Calculations on CaZnVO<sub>4</sub> (Imma) with DFT (PBEsol) yield a volume of 12.0 Å³/atom.
Calculations on Sc4Co (I4/m) (+1% biaxial strain in the (100) plane) with hybrid DFT (HSE06) yield a volume of 21.0 Å³/atom.
Calculations on MgIn<sub>2</sub>Se<sub>4</sub> (magnesium indium selenide) (I-4) with PET-MAD-S 1.6 (machine-learned potential) yield a volume of 28.8 Å³/atom.
With DFT (PBEsol), we obtain for delafossite silver gallium oxide (R-3m) (-1% uniaxial strain along [11-20]) a volume of 11.8 Å³/atom. In experiments on unstrained AgGaO2 (Pna21), the volume is 13.59 Å³/atom (293 K, diffraction).
Calculations on Sn<sub>2</sub>PbSi<sub>5</sub> (P-42m) with hybrid DFT (HSE06) yield a volume of 25.6 Å³/atom.
With vdW-DF2, we obtain for K<sub>2</sub>MgGeSe<sub>2</sub>S<sub>2</sub> (C2) a volume of 27.7 Å³/atom.
With PBEsol+SOC, we obtain for InSc (P4/mmm) a volume of 21.6 Å³/atom.
With MACE-MPA-0 (machine-learned potential), we obtain for L10 VIr (P4/mmm) (+1% biaxial strain in the (100) plane) a volume of 14.0 Å³/atom. Experimentally, unstrained VIr (P4/mmm) has a volume of 13.79 Å³/atom (diffraction).
With vdW-DF-cx, we obtain for Ta2Co (I4/mcm) a volume of 15.2 Å³/atom. Experimentally, it has a volume of 15.49 Å³/atom (diffraction).
With DFT (PBEsol), we obtain for BaIrSiO<sub>6</sub> (P312) (-1% uniaxial strain along [11-20]) (remark: doubtful) a volume of 13.7 Å³/atom.
With DFT (PBEsol), we obtain for CaAu2AgZn2 (P-3m1) (-3% biaxial strain in the (0001) plane) a volume of 18.2 Å³/atom.
With SOGGA, we obtain for Cu<sub>5</sub>Si (pentacopper silicide) (R32) a volume of 11.3 Å³/atom.
With DFT (LDA), we obtain for PtCu (Pm-3m) a volume of 12.9 Å³/atom.
Calculations on delafossite YCuO2 (R-3m) (-2% biaxial strain in the (11-20) plane) with r²SCAN+SOC yield a volume of 15.0 Å³/atom.
Calculations on ordered Mg<sub>0.4</sub>Zn<sub>0.6</sub>S<sub>0.6</sub>Se<sub>0.4</sub> (Cm) with DFT (r2SCAN) yield a volume of 22.0 Å³/atom.
Calculations on Al2O3 (P63/mmc) (at 12 GPa) with DFT (PBEsol) yield a volume of 8.7 Å³/atom. In the lab, Al2O3 (R-3c) at ambient pressure shows a volume of 8.49 Å³/atom (298 K, diffraction).